| crystal | space group | case | method | result | experimental value |
|---|---|---|---|---|---|
| Ba2LaNbO6 | C2/m, monoclinic | - | PBEsol | lowest Γ-point phonon frequency excluding acoustic modes (imaginary reported as negative) 64.23 cm-1 | - |
| half-Heusler ZrCoBi | - | -1% strain applied along the [110] axis | r2SCAN | lowest Γ-point phonon frequency excluding acoustic modes (imaginary reported as negative) 175.9 cm-1; average lattice thermal conductivity at room temperature 17.86 W/m·K; isotopically pure lattice thermal conductivity κ_pure at room temperature, averaged over x, y and z 18.25 W/m·K | unstrained ZrCoBi (F-43m): thermal conductivity 16.2 W/(m K) (polycrystal, 98.1% dense, 295 K, less the electrons' part, laser flash) |